CaGe2 (space group P-3m1), Cd substituting for Ca, 1 in 9 by LDA (remark: doubtful) → substitution energy E<sub>sub</sub> 2.13 eV
YScN<sub>2</sub> (space group C2/m, no. 12), (010) surface plane, t<sub>film</sub> = 8.3 Å by PBEsol → E<sub>surf</sub> 2.55 J/m^2
CSi<sub>4</sub> (space group C2/m, no. 12), neutral carbon antisite on the silicon site (site 2 of 4), simulation box of 30 atoms by r²SCAN → electronic density of states near the Fermi level (within about 0.4 eV) 0.064 states/eV per atom
AlB2P3 (space group P3m1), (11-20) surface, 5.1 Å film by r²SCAN → workfunction 5.53 eV
GeBiSbSe4 (space group R3m) by LDA (remark: doubtful: the gap is so narrow that the bands may be inverted) → electron effective mass m* 0.14 m₀
B2 KCl (space group Pm-3m, no. 221) by r²SCAN+D4 → atomic volume 26.4 Å^3/atom [experiment: KCl (Fm-3m): volume = 31.08 Å³/atom (298 K, diffraction)]
W2GeSi3, (010) film, about 12 Å thick ({110} on the underlying tetragonal axes), with Pt for the outermost Ge by PBEsol → calculated energy gap 0.00 eV
CuInO<sub>2</sub> (space group R3m, no. 160), (11-20) surface plane, t<sub>film</sub> = 6.9 Å by PBEsol → CBM depth below vacuum 4.63 eV
SiGe<sub>11</sub> (space group P3m1, no. 156), indium substituting for silicon, site fraction 1/4 by SevenNet-l3i5 (machine-learned potential) → substitution energy E<sub>sub</sub> 0.40 eV
CsCl-type CsI (space group Pm-3m), (110) surface, 9.6 Å film by PBEsol → calculated energy gap 3.37 eV [experiment: bulk CsI (Pm-3m): optical gap = 5.88 eV (9 K, three-photon spectroscopy)]
BiSbSeTe<sub>2</sub> (space group R3m, no. 160) by LDA (remark: without LO-TO splitting) → highest-frequency Γ mode without LO–TO splitting 164 cm^-1
Ag<sub>2</sub>In<sub>5</sub> (space group C2/m, no. 12) by PBEsol → enthalpy of formation 0.04 eV per atom